First-principles data

Calculations on Y2BiSbSe6 in No. 6 with GGA-PBEsol (remark: without LO-TO splitting) yield a highest-frequency Γ mode without LO–TO splitting of 203 cm-1.
As measured, unstrained SnO2 (rutile, P42/mnm) has a highest zone-centre phonon of 779.5 cm⁻¹ (powder, 80 K, Raman spectroscopy). Calculations on rutile SnO2 in P42/mnm (+1.5% biaxial strain in the (100) plane) with rigid-ion Morse (force field) (remark: without LO-TO splitting) yield a highest-frequency Γ mode without LO–TO splitting of 844 cm-1.
With MACE-MPA-0 (machine-learned potential), we obtain for VRhCo4 in No. 216 (remark: without LO-TO splitting) a highest-frequency Γ mode without LO–TO splitting of 320 cm-1.
Calculations on InGa3AlSb5 in R3m (+1% biaxial strain in the (0001) plane) with GAM (remark: without LO-TO splitting) yield a highest-frequency Γ mode without LO–TO splitting of 290 cm-1.
With MACE-MPA-0 (machine-learned potential), we obtain for K2TlAsCl6 in No. 146 (remark: without LO-TO splitting) a highest-frequency Γ mode without LO–TO splitting of 249 cm-1.
With PET-OMAD-S (machine-learned potential), we obtain for ordered Ga0.5Al0.5N in No. 166 (remark: without LO-TO splitting) a highest-frequency Γ mode without LO–TO splitting of 759 cm-1.
With HSE, we obtain for Ba2CoAuN in No. 123 (at a pressure of 3 GPa) (remark: without LO-TO splitting) a highest-frequency Γ mode without LO–TO splitting of 806 cm-1.
With PET-OMat-S (machine-learned potential), we obtain for CaLa2Ir in No. 160 (remark: without LO-TO splitting) a highest-frequency Γ mode without LO–TO splitting of 133 cm-1.
With BEEF-vdW, we obtain for AgCu5 in No. 123 (remark: without LO-TO splitting) a highest-frequency Γ mode without LO–TO splitting of 220 cm-1.
Calculations on NbRuSi in No. 187 (constrained to the NbRuGe lattice) with GGA-PBEsol (remark: without LO-TO splitting) yield a highest-frequency Γ mode without LO–TO splitting of 335 cm-1.
With r²SCAN, we obtain for Pb3Hg2SSe4 in No. 160 (constrained to the Cd3Hg2SSe4 lattice) (remark: without LO-TO splitting) a highest-frequency Γ mode without LO–TO splitting of 241 cm-1.
Calculations on VGe in No. 198 with PET-MAD-S 1.6 (machine-learned potential) (remark: without LO-TO splitting) yield a highest-frequency Γ mode without LO–TO splitting of 343 cm-1.
In experiments on unstrained Cu2ZnSnSe4 (I-4), the highest zone-centre phonon is 236 cm⁻¹ (powder, Raman). With PET-OMAD-S (machine-learned potential), we obtain for stannite-type CZTSe (ε_biax = -2% in the (110) plane) (remark: without LO-TO splitting) a highest-frequency Γ mode without LO–TO splitting of 230 cm-1.
Calculations on Li3Ti3Ir3SnSi2 in Imm2 (+0.75% biaxial strain in the (100) plane) with HSE (remark: without LO-TO splitting) yield a highest-frequency Γ mode without LO–TO splitting of 490 cm-1.
Calculations on TiMoCu in P4/nmm with GGA-PBEsol (remark: without LO-TO splitting) yield a highest-frequency Γ mode without LO–TO splitting of 290 cm-1.
Calculations on Ga3B4P7 in I-4m2 with MACE-MPA-0 (machine-learned potential) (remark: without LO-TO splitting) yield a highest-frequency Γ mode without LO–TO splitting of 512 cm-1.
With HSE, we obtain for MgYSn2 in No. 123 (strained +2.25% in shear between [001] and [110]) (remark: without LO-TO splitting) a highest-frequency Γ mode without LO–TO splitting of 209 cm-1.
Measurements on unstrained SnS2 (P-3m1) find a highest zone-centre phonon of 339 cm⁻¹ (single crystal, room-temperature far-infrared reflectivity). Calculations on 2H-SnS2 in P-3m1 (-3% uniaxial strain along [1-100]) with r2SCAN+D3(BJ) (remark: without LO-TO splitting) yield a highest-frequency Γ mode without LO–TO splitting of 355 cm-1.
With HSE, we obtain for SiAs (silicon arsenide) in No. 107 (constrained to the GeAs lattice) (remark: without LO-TO splitting) a highest-frequency Γ mode without LO–TO splitting of 335 cm-1.
Calculations on FePtNi10 in No. 12 (-0.8% uniaxial deformation along [010]) with GGA-PBEsol (remark: without LO-TO splitting) yield a highest-frequency Γ mode without LO–TO splitting of 301 cm-1.
Calculations on B2PAs in No. 26 (ε_biax = +1.2% in the (001) plane) with HSE (remark: without LO-TO splitting) yield a highest-frequency Γ mode without LO–TO splitting of 782 cm-1.
Calculations on Cu3AsS4 in P-43m (at 0.5 GPa) with HSE (remark: without LO-TO splitting) yield a highest-frequency Γ mode without LO–TO splitting of 355 cm-1.
Measurements on unstrained SrCuO2 (Cmcm) find a highest zone-centre phonon of 580 cm⁻¹ (single crystal, polarized far-infrared reflectivity fit). With vdW-DF-cx, we obtain for infinite-layer SrCuO2 in No. 123 (strained +2.25% in shear between [110] and [001]) (remark: without LO-TO splitting) a highest-frequency Γ mode without LO–TO splitting of 515 cm-1.
With PET-OMat-S (machine-learned potential), we obtain for Nb3Mo3N4 in No. 99 (remark: without LO-TO splitting) a highest-frequency Γ mode without LO–TO splitting of 609 cm-1.
With PET-OMat-S (machine-learned potential), we obtain for ordered Hg0.2Zn0.8Te in No. 160 (at a pressure of 1.5 GPa) (remark: without LO-TO splitting) a highest-frequency Γ mode without LO–TO splitting of 193 cm-1.
With r²SCAN, we obtain for LaPdPt4 in Cmmm (on the lattice of LaPdNi4) (remark: without LO-TO splitting) a highest-frequency Γ mode without LO–TO splitting of 365 cm-1.
Calculations on alpha-titanium (-0.5% uniaxial deformation along [11-20]) with GGA-PBEsol (remark: without LO-TO splitting) yield a highest-frequency Γ mode without LO–TO splitting of 191 cm-1.
Experiment gives PtSb2 (Pa-3) a highest zone-centre phonon of 202 cm⁻¹ (single crystal, 295 K, far-infrared reflectivity). With HSE12s+SOC, we obtain for PtSb2 in Fm-3m (remark: without LO-TO splitting) a highest-frequency Γ mode without LO–TO splitting of 131 cm-1.
With r²SCAN, we obtain for Li2LuYSe4 in No. 10 (constrained to the Li2LaYSe4 lattice) (remark: without LO-TO splitting) a highest-frequency Γ mode without LO–TO splitting of 242 cm-1.
Calculations on Ag2HgSiS3Se in No. 8 with HSE (remark: without LO-TO splitting) yield a highest-frequency Γ mode without LO–TO splitting of 506 cm-1.
With rVV10, we obtain for HfSeTe in No. 156 (at a pressure of 3 GPa) (remark: without LO-TO splitting) a highest-frequency Γ mode without LO–TO splitting of 213 cm-1.
Calculations on BaAu2TiTe4 in No. 23 with GGA-PBEsol (remark: without LO-TO splitting) yield a highest-frequency Γ mode without LO–TO splitting of 278 cm-1.